ZrTiCo2Bi2 (space group P-4m2) by DFT (r2SCAN) => E_form -0.34 eV per atom
Mn2Rh2SbIn3 (space group Pm) by DFT (PBE) => average DOS within approximately ±0.4 eV of the Fermi level 0.688 states/eV per atom, maximum local spin moment 3.307 μB
Cd2SSe (space group P3m1) by DFT (PBE) (remark: doubtful: it includes the strain energy of another functional's geometry) => E_form -0.63 eV per atom
WCo3 (space group Pmmm), FM ordering by DFT (r2SCAN) => computed energy gap 0.00 eV
TiSe2, 2D slab, ε_biax = +1.2% in plane by PW91 => average DOS within approximately ±0.2 eV of the Fermi level 0.242 states/eV per atom, E(ε) − E(0) 1.278 meV/atom, average in-plane stress (tensile positive) 0.873 N/m
hcp Tc (space group P6_3/mmc) by DFT (PBEsol) => V/N 14.0 Å³/atom [lab value: volume = 14.30 Å³/atom (diffraction)]
O3-LiNiO2 by PW91 => net magnetization 0.25 μ_B/atom
Ba4SrZr5O15 (space group Cmmm) by PET-MAD-S 1.6 (machine-learned potential) => V/N 14.7 Å³/atom
B-Ta2O5, under an applied pressure of 4 GPa by vdW-DF-cx => V/N 11.5 Å³/atom [lab value: Ta2O5 (Pmmm) at ambient pressure: volume = 12.73 Å³/atom (diffraction)]
YTaO4 (space group I-4m2), biaxially strained by +1.6% in the (001) plane by DFT (r2SCAN) => εzz (z normal to the (001) plane) -1.857 %
Bi3Se4, 2D slab by DFT-LDA => average DOS within approximately ±0.2 eV of the Fermi level 0.320 states/eV per atom
In3AlGa2P6 (space group P31m), biaxially strained by +1% in the (0001) plane by optB86b-vdW => harmonic average of the effective mass of holes over crystal directions 0.233 m_0
Hf5SiN8 (space group R-3m) by PET-OMat-S (machine-learned potential) (remark: without LO-TO splitting) => highest phonon wavenumber at q = 0 (without LO–TO splitting) 818 cm^-1
Al3AsSb2 (space group Imm2) by DFT-LDA => computed energy gap 0.99 eV
Cs2MnCl6 (space group Fm-3m) by MACE-MPA-0 (machine-learned potential) => incompressibility 6 GPa
HfSnSi2O8 (space group P2) by MACE-MPA-0+D3(BJ) (machine-learned potential) => Voigt–Reuss–Hill shear modulus 76.41 GPa, aggregate Young's modulus Y (VRH) 202.4 GPa, polycrystalline Poisson's ratio ν (Hill average) 0.324, longitudinal sound speed in the polycrystalline material 6.988 km s⁻¹, transverse sound velocity vt of the polycrystalline aggregate 3.563 km s⁻¹, θD^el 533.4 K
tungstenite (WS2) (space group P6_3/mmc) by GFN1-xTB (tight binding) (remark: doubtful: it relaxed to a cell whose proportions differ from the given one's by over 8%) => Voigt–Reuss–Hill shear modulus 36.85 GPa, aggregate Young's modulus Y (VRH) 92.58 GPa, elastic stiffness coefficient c11 204.7 GPa, elastic stiffness coefficient c12 40.00 GPa, elastic stiffness coefficient c13 15.19 GPa [lab value: WS2 (P63/mmc): Young's modulus = 302.4 GPa (monolayer)]
PtPdSe4 (space group P21/c), +1% biaxial strain in the (001) plane by optB88-vdW => V/N 23.7 Å³/atom
Hf3ZrO8 (space group Pmm2) by RPBE (remark: doubtful: it includes the strain energy of another functional's geometry) => E_form -3.21 eV per atom
Zr3Ag (space group Pm-3m) by DFT (PBEsol) => V/N 20.5 Å³/atom [lab value: Zr3Ag (P4/mmm): volume = 20.78 Å³/atom (diffraction)]
SnGeSi4N8 (space group Pm) by DFT (PBEsol) => harmonic average of the effective mass of holes over crystal directions 1.191 m_0, Voigt–Reuss–Hill shear modulus 81.83 GPa, aggregate Young's modulus Y (VRH) 215.8 GPa, polycrystalline Poisson's ratio ν (Hill average) 0.319, theoretical Vickers hardness (Hv, empirical model) 12.36 GPa
Lu2CoGa8 (space group P4/mmm) by DFT (PBE) => maximum local spin moment 0.000 μB
Mn3AlC (space group Pm-3m) by TPSS (remark: doubtful: it includes the strain energy of another functional's geometry) => E_form -0.13 eV per atom
MgCdZn2O4 (space group P3m1), ordered P3m1 structure with 10% unlike-atom pairs by DFT (PBEsol) => total energy with respect to the P3m1 configuration with 20% unlike-atom pairs -5.010 meV/atom